Simulation summary

We ran HSE06 on enargite-type Cu3PS4 ((001)-plane biaxial strain: +1.6%) and found that its calculated lowest direct bandgap is 2.275 eV.

We ran r2SCAN on Mg2CaH6 (P4/mmm, tetragonal) ((110)-plane biaxial strain: +1.6%) and found that its strain component in the direction normal to (110) is -0.808 %.

When W3NbC2N2 (Pmm2) is calculated with r2SCAN, the D_calc is 13.78 g/cm3, the mean NN distance is 2.185 Å, the lattice parameter a is 2.847 Å, the cell length b is 2.923 Å, the lattice parameter c is 10.09 Å and the mean distance between the tungsten site and the 6 closest atoms is 2.193 Å.

When SnAg2Au (P4/mmm, tetragonal) is calculated with PET-OMat-S (machine-learned potential), the compression modulus is 79 GPa.

In the lab, unstrained TeO3 (R-3c) shows a volume of 11.27 Å³/atom (diffraction). When beta-TeO3 ((11-20)-plane biaxial strain: -3%) is calculated with PBEsol, the mean atomic volume is 11.1 Å³/atom.

We ran r2SCAN on GaCuNi2 (P4/mmm, tetragonal) ([110]–[001] shear strain: +2.25%) (remark: without LO-TO splitting) and found that its top zone-centre optical mode is 281 cm^-1.

We ran HSE03 on GaZnCoCu (F-43m, cubic) and found that its mean atomic volume is 13.1 Å³/atom.

When AlGa2Y4 (R-3m, rhombohedral) is calculated with PBEsol, the electronic density of states near the Fermi level (within about 0.2 eV) is 0.880 states/eV per atom, the Voigt–Reuss–Hill shear modulus is 20.61 GPa, the modulus of elasticity (Hill average) is 55.32 GPa, the single-crystal elastic constant C11 is 92.77 GPa, the single-crystal elastic constant C12 is 55.29 GPa and the single-crystal elastic constant C13 is 30.50 GPa.

When FeF4 (Cmmm) is calculated with LDA (remark: not the ground state), the calculated band gap Eg is 0.00 eV.

When Sr3PN (Cm) is calculated with PBEsol, the mean atomic volume is 26.7 Å³/atom.

When Bi2In2Se5 (P-3m1, trigonal) ((0001)-plane biaxial strain: -4.5%) is calculated with HSE06+D3(BJ), the calculated band gap Eg is 0.00 eV.

When ZrHf2S4Te2 (P3m1, trigonal) is calculated with rVV10, the calculated band gap Eg is 0.00 eV.

When K5RbP2 (P3m1, trigonal) ((0001)-plane biaxial strain: -1.5%) is calculated with r2SCAN (remark: without LO-TO splitting), the top zone-centre optical mode is 180 cm^-1.

We ran r2SCAN on Pt2S2SeTe (P3m1, trigonal) (remark: doubtful: it includes the strain energy of another functional's geometry) and found that its formation energy is -0.38 eV atom⁻¹.

When CaTeO4 (P2/c, monoclinic) is calculated with PBEsol (remark: without LO-TO splitting), the top zone-centre optical mode is 777 cm^-1.

We ran PBEsol on VHfN2 (Pmmn, orthorhombic) (remark: not the ground state; doubtful; without LO-TO splitting) and found that its top zone-centre optical mode is 617 cm^-1.

When NbCs2OCl5 (I4mm, tetragonal) is calculated with TM, the mean atomic volume is 28.6 Å³/atom.

As measured, unstrained TaLiO3 (R3c) has a smallest direct gap of 4.9 eV (298 K). When ferroelectric TaLiO3 (R3c, rhombohedral) (uniaxially strained by +3% along [0001]) is calculated with DD-PBE0, the calculated lowest direct bandgap is 5.759 eV.

When AgSbO2 (Pnma, orthorhombic) is calculated with r2SCAN, the static relative permittivity is 39.0.

When B4PAsSb2 (Amm2) (+0.75% biaxial strain in the (010) plane) is calculated with vdW-DF3-opt2, the mean atomic volume is 15.5 Å³/atom.

When Al2In3As3P2 (R3m, rhombohedral) is calculated with PBEsol (remark: without LO-TO splitting), the top zone-centre optical mode is 417 cm^-1.

When CoRuHfSc (F-43m, cubic) is calculated with MACE-MPA-0 (machine-learned potential), the lowest optical-branch frequency at the BZ center (negative for an imaginary mode) is 143.9 cm^-1.

We ran HSEsol on HfZrSnC (P-3m1) and found that its electronic density of states near the Fermi level (within about 0.2 eV) is 0.283 states/eV per atom.

When Tl2AgAsTe2 (I-4m2, tetragonal) is calculated with PBEsol, the formation energy is 0.01 eV atom⁻¹.

We ran r2SCAN on PdWSi2 (P4/mmm, tetragonal) and found that its mean atomic volume is 14.0 Å³/atom.

When MoTi3Si2 (P4/mmm, tetragonal) is calculated with HSE06, the electronic density of states near the Fermi level (within about 0.2 eV) is 0.352 states/eV per atom.

We ran PBEsol on SnInLaSc (F-43m, cubic) and found that its lowest optical-branch frequency at the BZ center (negative for an imaginary mode) is 113.6 cm^-1.

We ran HSE06 on Zn3CdSe2Te2 (Pm, monoclinic) ((010)-plane biaxial strain: -3.6%) and found that its longest Se–neighbour distance in the first coordination sphere is 2.631 Å and its strain component in the direction normal to (010) is 3.083 %.

We ran PET-OMat-S (machine-learned potential) on RuZr2Si2 (P4/mbm, tetragonal) and found that its mean atomic volume is 16.8 Å³/atom.

We ran PBEsol on ZrTlCsF6 (P312, trigonal) and found that its Voigt–Reuss–Hill shear modulus is 5.37 GPa, its modulus of elasticity (Hill average) is 14.44 GPa, its Voigt-Reuss-Hill Poisson ratio ν_VRH is 0.345, its polycrystalline P-wave velocity is 2.318 km s⁻¹ and its transverse elastic wave velocity in the polycrystal is 1.129 km s⁻¹.

We ran PBEsol on CrAg3Se4 (P-43m) and found that its compression modulus is 24 GPa.

We ran LDA on AlBaNaH6 (F-43m, cubic) and found that its electron effective mass is 0.41 m0.